Computed values

| formula | symmetry | system | method | remark | result | observed |
|---|---|---|---|---|---|---|
| gas-phase reaction GaCl2(O2CH) → GaCl2 + O2CH | - | - | a collision-limit estimate on ωB97M-V//PBE0-D3(BJ) | not checked against measurements | log10 of the upper limit to the high-pressure-limit rate constant (s⁻¹) at 200 °C -29.2; log10 of the upper limit to the high-pressure-limit rate constant (s⁻¹) at 300 °C -20.7; log10 of the upper limit to the high-pressure-limit rate constant (s⁻¹) at 400 °C -14.7 | - |
| fluorinated rutile SnO2 (110) facet with 9.3 × 10¹⁴ F atoms/cm² | - | reaction Sn* + 4 F* + 2 H2(g) → Sn vacancy + SnH2F2(g) + 2 HF(g) at a top Sn atom (originally bonded to 5 O and 1 F), lateral cell area of 1.29 nm² | RPBE//r2SCAN+rVV10 | r2SCAN+rVV10 missed its lab check on which materials etch; sensitive to the slab's thickness | overall ΔE per removed atom 3.03 eV | - |
| hexagonal La2O3 | P-3m1 | Al on La's site, net spin 0 μB at charge 0 and 1 μB at charge -1 | hybrid DFT (HSE06) | depends on the cell's size; from an extrapolated curve; such barriers missed their lab check, and real ones can be far lower | Marcus barrier for electron capture in charge state 0 0.08 eV | - |
| amorphous SiO2 with 4.1 OH per nm² | - | reaction [C11H19O2]* + Ru(EtCp)2 → EtCp* + [C11H19O2]Ru(EtCp)* (Ru(EtCp)2 = bis(ethylcyclopentadienyl)ruthenium) at a full inhibitor layer of 2,2,6,6-tetramethyl-3,5-heptanedione (enol) (bound by Hthd + OH* → C11H19O2* + H2O; 1.4 per nm²), less one molecule per cell,, 1.45 nm² cell | rev-vdW-DF2//r2SCAN+rVV10 | not checked against measurements; from a constrained structure, not a true saddle; one patch of a glass that a learned potential made; the slab has a lower form | transition-state energy relative to the separated reactants 5.48 eV; ΔE‡ (from the adsorbed state) 6.41 eV | - |
| bare Cu(111) | - | O atom (in C5O5W; bonded to C; one of 5 alike) of reacted W(CO)6 (split into C5O5W (on Cu) and CO (on Cu)), coverage 1.14 per nm² | RPBE ΔSCF on r2SCAN+rVV10 geometries | its lab check passed, but had no case like this; other products may be lower; a charge-transfer final state, so the main line may lie higher | binding energy of the O 1s photoemission line (zero at the Fermi level, calibrated using one measured line) 532.38 eV | - |
| p(2×2)-O/Ir(111) (0.25 ML, fcc hollow) | - | Zr atom (bonded to 4 N, and to O and Ir of the surface) of intact adsorbed Zr(NMe2)4, adsorption density 0.98 nm⁻² | r2SCAN on r2SCAN+rVV10 geometries | - | Bader atomic charge q(Zr) in the electronic ground state 2.34 e; Bader charge of Zr with the core hole (hole charge included) 2.15 e; screening electrons gained by the adsorbate with the core hole (Bader count, which overstates charge transfer) 0.87 | - |
| H in fcc Rh (at the Σ3 (111)[1-10] coherent twin STGB) | - | interstitial occupancy, solute areal density of 5.33×10¹⁴ cm⁻² | PBEsol + Landauer transport | the same calculation in r2SCAN missed its lab check on pure metals' clean boundaries; the solute hardly binds there; the solute's site lies off the boundary plane; may not be converged | impurity-induced excess boundary resistance (resistance × area) 0.0205 fΩ m²; specific resistance (resistance × area) 0.0985 fΩ m²; R̄ 17.8 %; Landauer conductance per unit area 1.807 ×10¹⁵ S/m² | - |
| HfZrO4 | P-1 | Na on Hf's site, an ordered alloy | DD-RSH-CAM | - | nearest-neighbour distance d_NN of Na (neighbour: O), charge -3 2.20 Å; off-centre displacement of the Na atom at charge -3 0.07 Å | - |
| AlH2I* → AlH2* + I* on Al/Ir-terminated IrAl(110) | - | - | r2SCAN+rVV10//rev-vdW-DF2 | the same calculation in rev-vdW-DF2 missed its lab check; the barrier may be far too high, as the path may not begin at the reactant's lowest pose; the saddle is mainly another motion than the bond's breaking | saddle-point energy with respect to the gaseous reactant -3.41 eV | - |
| titanium aluminum nitride Ti2AlN | #194 | - | DFT (r2SCAN) | - | bulk modulus K 167 GPa | bulk modulus 176.3 GPa (ultrasonic pulse echo) |
| a-SiO2 on a-InGaZnO4 | - | O atom (bonded to 1 H at 0.99 Å and 2 In at 2.03 to 2.08 Å; bonded to the added H; 1.2 Å into the amorphous InGaZnO4 from the interface) at an O vacancy with added H (charge +3; 1.8 Å into the amorphous InGaZnO4 from the interface) in a stack | PBEsol ΔSCF on HSE06 geometries | atoms' shifts narrowly missed their lab check; one small model of the interface; includes a wider rearrangement of the stack; atoms move off their sites; the passivant doesn't stay bonded at the defect; a final state kept from drawing electrons into an empty level | core-level shift (CLS) of O 1s from its mean binding energy inside the pristine (defect-free) amorphous InGaZnO4 2.48 eV; O 1s core-level shift in the initial-state approximation, relative to the average for atoms inside the amorphous InGaZnO4 in the absence of the defect 1.75 eV; O 1s final-state shift, referenced to the mean peak position in the interior of the pristine amorphous InGaZnO4 0.73 eV | - |
| the reaction AlHI2* → AlHI* + I* on Al-terminated Al3Ti(110) | - | - | optB88-vdW//rev-vdW-DF2 | the same calculation in rev-vdW-DF2 missed its lab check | activation energy (E_a) relative to the adsorbed reactant state 0.24 eV; saddle-point energy with respect to the gaseous reactant -2.03 eV | - |
| gas-phase reaction SbH2Br → SbH2 + Br | - | - | a collision-limit estimate on CCSD(T)//PBE0-D3(BJ) | not checked against measurements | log10 of the upper limit to the high-pressure-limit rate constant (s⁻¹) at 200 °C -12.6; log10 of the upper limit to the high-pressure-limit rate constant (s⁻¹) at 300 °C -7.7; log10 of the upper limit to the high-pressure-limit rate constant (s⁻¹) at 400 °C -4.2 | - |
| clean amorphous InGaZnO4 | - | Ta atom (bonded to 5 Cl, and to O of the surface) of intact adsorbed TaCl5, adsorption density 0.86 nm⁻² | r2SCAN on r2SCAN+rVV10 geometries | one small patch, and a learned potential made the glass; partly dissociated, with a bond stretched by over 18%; a bond of the surface opens | Bader atomic charge q(Ta) in the electronic ground state 2.59 e | - |
| amorphous Ga-Zn oxide (Ga:Zn = 1:5) | - | Ga atom (neighbours O at 1.80, 1.84, 1.89 and 1.89 Å; nearest metal Zn at 2.65 Å; 3.98 Å from the defect) at an O vacancy holding one H (charge 0; as H on metal; the missing O was bonded to 4 Zn; nearest metals Zn at 1.8 Å, Zn at 1.8 Å, Zn at 2.2 Å, Zn at 2.7 Å and Zn at 3.3 Å) | HSE06 on r2SCAN geometries | a learned potential made the glass; it may ionize in a larger cell; this form is never the stable one in HSE06 | integrated s spin density within the atom's PAW sphere 0.005 electrons; atomic p spin population (PAW sphere) 0.004 electrons; d contribution to the atomic spin moment inside the PAW sphere 0.000 electrons | - |
| polar orthorhombic (Pca21) HfO2 with Lu on 6.25% of the cation sites and compensating vacancies on 1.56% of the O sites | - | (001) film at 0% biaxial strain, one quasi-random Hf30Lu2O63 cell, single domain, axis 1 the long one and 3 along the polarization as counted from fluorite | DFT (r2SCAN) | not checked against measurements | elastic constant C11 372 GPa; elastic constant C22 400 GPa; elastic constant C33 400 GPa; elastic constant C23 131 GPa; elastic constant C13 112 GPa; elastic constant C12 145 GPa | - |
| amorphous In-Ga-O with In:Ga = 2:1 | - | Ga atom (bonded to 4 O; to 5 O without the defect; 3.22 Å from the defect) at an O vacancy holding one H (charge -1; as H on metal; the missing O was bonded to 2 In and 1 Ga; nearest metals In at 1.8 Å, In at 2.2 Å, Ga at 2.9 Å, Ga at 3.2 Å and Ga at 3.2 Å) | DFT (r2SCAN) | not checked against measurements; a learned potential made the glass; it may ionize in a larger cell; metals trap two of the electrons, and in HSE06 such forms are almost never as stable as charge +1; without the cell's charged background, about 0.2 eV higher per unit of positive charge; with the core hole its sign may differ | initial-state Ga 1s core-level binding energy shift relative to the Ga average in the defect-free film -0.02 eV; initial-state Ga 1s core-level binding energy shift relative to the same atom in the defect-free structure -0.01 eV | - |
| thermal ALD recipe for CoAl on CoAl(110) (Al/Co termination, pulse 1: CpCo(CO)2, pulse 2: Al(CH3)3, pulse 3: H2) | - | doses: 10 Pa for 2 s then 100 Pa for 10 s then 100 Pa for 10 s, with 5 s purges | a mean-field microkinetic model on rev-vdW-DF2 (worse than guessing on published processes) | this model missed its lab check; the model has no sink for the precursor's carbon, so any that stays limits growth; no growth of CoAl, with solid Al2O3 favoured; that may be false, as this functional puts deposition too far uphill; not yet steady | net Al GPC at 100 °C 0.00 atoms/nm²; net Co GPC at 100 °C 0.011 atoms/nm² | - |
| gas-phase dissociative ionization e⁻ + SiEt4 → SiEt3 + C2H5⁺ + 2 e⁻ | - | - | PBE0-D3(BJ)//ωB97X-D3(BJ) | not checked against measurements | reaction threshold energy from thermochemistry at 0 K 11.75 eV | - |
| non-crystalline HfO2 with 6.7 surface OH groups per square nanometer | - | reaction [C2H3O2]* + Hf(NEtMe)4 → NEtMe* + [C2H3O2]Hf(NEtMe)3* (Hf(NEtMe)4 = tetrakis(ethylmethylamido)hafnium) at a full inhibitor layer of acetic acid (bound by AcOH + OH* → C2H3O2* + H2O; 6.7 per nm²), less one molecule per cell,, at a gas pressure of 10 Pa, in a 1.19 nm² simulation cell | transition-state theory on ωB97M-V//r2SCAN+rVV10 | not checked against measurements; an unconfirmed saddle; crowded by its periodic images; one patch of a glass that a learned potential made; the product can fall back, so it assumes a further step that takes 1 s; with estimated vibrations | log10 of the site-normalized net reaction rate in s⁻¹ at 150 °C, with competing channels neglected -24.4; log10 of the site-normalized net reaction rate in s⁻¹ at 250 °C, with competing channels neglected -23.6; log10 of the site-normalized net reaction rate in s⁻¹ at 350 °C, with competing channels neglected -23.1 | - |
| isolated Cr⁰–Pd⁰ atom pair | - | lowest-energy electronic solution found, interaction potential in units of the bare nucleus–nucleus Coulomb energy | scalar-relativistic r2SCAN | not checked against measurements | screening function of the repulsive pair potential at 2 Å -0.000140; screening function of the repulsive pair potential at 2.2 Å -0.000214 | - |
| magnesium monoxide | - | Pt substituting for Mg, neutral defect with 2 unpaired electrons, concentration 1 × 10²⁰ cm⁻³ | r2SCAN + T-matrix and Boltzmann transport | this method missed its lab check; leaves out scattering by the defect's spin or reorientation | lattice thermal conductivity at 300 K with defect scattering from the mass difference only 41.6 W/mK; phonon thermal conductivity at 300 K with defect-induced force-constant changes but no mass difference 45.7 W/mK | - |
| the aqueous cleavage of the Si-N bond of Si(OH)3-N(CH3)2 (a cluster model of SiCN) by water | - | 3 further explicit waters, in pure water, associative path | r2SCAN-D4/SMD//B3LYP-D4 | this method missed its lab check; the change with temperature is unreliable; ωB97M-V's Si-N barriers are far below those from measured etch rates | log₁₀(k_TST/s⁻¹) per bond (pure H₂O, 80 °C) 5.8; log₁₀(k_TST/s⁻¹) per bond (pure H₂O, 160 °C) 5.7 | - |
| the gas-phase reaction AlMe2Cl(thf) → AlMe2Cl + THF | - | thf: tetrahydrofuran | CCSD(T)//PBE0-D3(BJ) | - | enthalpy of bond dissociation at 298 K 117.7 kJ/mol | - |